1. lithium thiogallate (Pca2_1): DFT (PBEsol) V/N 20.4 Å³/atom; vs measured: LiGaS2 (Pna21): volume = 19.90 Å³/atom (diffraction)